Computed values

M06 gives Ag2InF5 (Cmcm) a theoretical lowest direct bandgap of 3.578 eV.
r2SCAN gives Cu4PbSrO6 (C2/m) an a-axis length of 7.841 Å, a length of lattice vector b of 7.130 Å, a c-axis lattice parameter of 6.109 Å, a volumetric mass density of 6.624 g/cc, a mean NN distance of 2.022 Å and an angle between the a and c axes of the conventional cell of 108.8 deg.
r2SCAN gives Zn6CuRuSr2 (C2/m) a ΔHf of -0.18 eV atom⁻¹.
M08-SO predicts that ordered ZnTe0.75S0.25 (Amm2) has a theoretical lowest direct bandgap of 3.191 eV.
SevenNet-0 (machine-learned potential) gives HfZr2Rh3 (Immm) (-1.5% biaxial strain in the (001) plane) an atomic volume of 18.3 Å³/atom.
MS2 gives RuBiK2O6 (Fm-3m) (constrained to the K2NbRuO6 lattice) a total magnetic moment per atom of 0.29 μB/atom.
r2SCAN gives Na6Si2O7 (P2/c) a shortest Na–X distance (X in the first shell) of 2.220 Å and a maximum first-shell bond length around sodium of 2.515 Å.
mTASK gives ordered Ga0.2Al0.8N (I4/m) ([100] axis strained uniaxially by -3%) a conduction-band effective mass of 0.48 m0.
HSE06 gives Al3NiIn3Ge2 (P-62m) a theoretical E_gap of 0.00 eV.
PBEsol gives Al2SSe2 (Cc) ([001] axis strained uniaxially by +1%) (remark: doubtful) a directionally averaged hole effective mass (harmonic mean) of 0.766 m0.
PBEsol predicts that Ga6Al2Lu (P6/mmm) has a ΔHf of -0.12 eV atom⁻¹.
MACE-MPA-0 (machine-learned potential) gives NiCo2TiSi5 (P3m1) a lowest optical-branch frequency at the BZ center (negative for an imaginary mode) of 69.64 cm⁻¹.
LDA predicts that Rh2YGeP (I4mm) has an electronic density of states near the Fermi level (within about 0.2 eV) of 0.566 states/eV per atom.
Measurements on C7H3ClN2O2 (P-1) find a volume of 12.91 Å³/atom (294 K, diffraction). r²SCAN+D3(BJ)-ATM gives C7H3ClN2O2 (P-1) an atomic volume of 12.3 Å³/atom.
rev-vdW-DF2 gives Li2TeCl6 (P-31m) (+1.5% uniaxial strain along [1-100]) an atomic volume of 23.6 Å³/atom.
HSE06 predicts that TlMgSbBr6 (P312) has a theoretical lowest direct bandgap of 3.493 eV and a directionally averaged hole effective mass (harmonic mean) of 1.812 m0.
PET-OMat-S+D3(BJ) (machine-learned potential) predicts that MgCa4Te5 (R-3m) has a G_VRH of 26.18 GPa, a polycrystalline Young's modulus (Hill) of 65.19 GPa, an elastic stiffness c11 of 74.79 GPa, an elastic stiffness c12 of 24.00 GPa, an elastic stiffness c13 of 29.24 GPa and an elastic stiffness c33 of 68.77 GPa.
SevenNet-l3i5 (machine-learned potential) predicts that Ga3Ca3Si2SbO14 (P321) (+3% (0001) biaxial strain) has an atomic volume of 13.3 Å³/atom.
SCAN+rVV10 predicts that PtPd2Yb (P4/mmm) (+0.8% (001) biaxial strain) has an atomic volume of 15.9 Å³/atom.
HSE06 predicts that MgBa5 (P-62m) has a ΔHf of 0.07 eV atom⁻¹.
MGGAC gives CrTlIO6 (C2) (parallel spins) a total magnetic moment per atom of 0.22 μB/atom.
HSE03 gives RuFeCoGa (P-42m) (remark: doubtful: it includes the strain energy of another functional's geometry) a ΔE vs. F-43m order of -20.50 meV/atom.
r2SCAN gives RhPtNiGa (F-43m) (+0.75% biaxial strain in the (110) plane) an electronic density of states near the Fermi level (within about 0.2 eV) of 0.816 states/eV per atom, an average band velocity magnitude at EF of 2.184 10⁵ m/s, a spin polarization P close to the Fermi level of -79.54 %, a largest atomic spin magnetic moment of 0.948 Bohr magnetons, an orbital part of the moment on the most strongly magnetic element of 0.058 Bohr magnetons and an energy difference ΔE with respect to the unstrained lattice of -1.835 meV/atom.
HSE06+D3 predicts that Zr2TiS4Se2 (P3m1) has a theoretical E_gap of 0.78 eV.
PBEsol gives CsPH (P1) a G_VRH of 2.87 GPa, a polycrystalline Young's modulus (Hill) of 7.87 GPa, a Poisson's ratio from the Hill-averaged bulk and shear moduli of 0.371, a polycrystalline longitudinal elastic wave velocity vl of 2.175 km s⁻¹ and an isotropic aggregate VS of 0.985 km s⁻¹.
PBEsol+DMFT predicts that WIr2Co (Amm2) has a largest persistent d-electron local moment in the paramagnet of 0.359 Bohr magnetons, a largest instantaneous d-shell moment m_inst of 1.508 Bohr magnetons and a quasiparticle mass enhancement of 1.362.
PBEsol predicts that TaGa2SbO8 (Cmmm) has a static dielectric constant ε0 of 25.4.
SOGGA11 predicts that ordered Cd0.5Hg0.5SiP2 (I-4) (constrained to the MgHgSi2P4 lattice) has a theoretical lowest direct bandgap of 0.909 eV.
PET-OMat-S (machine-learned potential) gives MnAuAg (I4mm) a lowest optical-branch frequency at the BZ center (negative for an imaginary mode) of 118.5 cm⁻¹.
r²SCAN+D3(BJ) predicts that Al4Si2SeS (Aem2) (remark: doubtful: it includes the strain energy of another functional's geometry) has a ΔHf of -0.37 eV atom⁻¹.
r2SCAN gives Cu3Ba2 (R-3m) an atomic volume of 28.8 Å³/atom.
PBEsol predicts that ReK2F6 (P-3m1) has an elastic stiffness c44 of 11.73 GPa, a largest atomic spin magnetic moment of 2.323 Bohr magnetons, a Poisson's ratio from the Hill-averaged bulk and shear moduli of 0.302, a polycrystalline longitudinal elastic wave velocity vl of 3.224 km s⁻¹, an isotropic aggregate VS of 1.717 km s⁻¹ and a Debye temperature ΘD from the average sound velocity of 231.9 K.